Simulation summary

| compound | space group | functional | result | experimental value |
|---|---|---|---|---|
| BPt3Re | P-3m1 | r2SCAN | volume 13.4 Å^3/atom | - |
| MgZn2-type ScTc2 | - | PBE | volume 17.0 Å^3/atom | - |
| CsNi2S4(0001) surface | R-3m | PBE | work function Φ 0.99 eV | - |
| CuGa5Se8 | P-42m | r2SCAN | r2SCAN electronic dielectric constant 7.82 | electronic permittivity = 7 (polycrystal, 295 K, Sellmeier fit to ellipsometric refractive index) |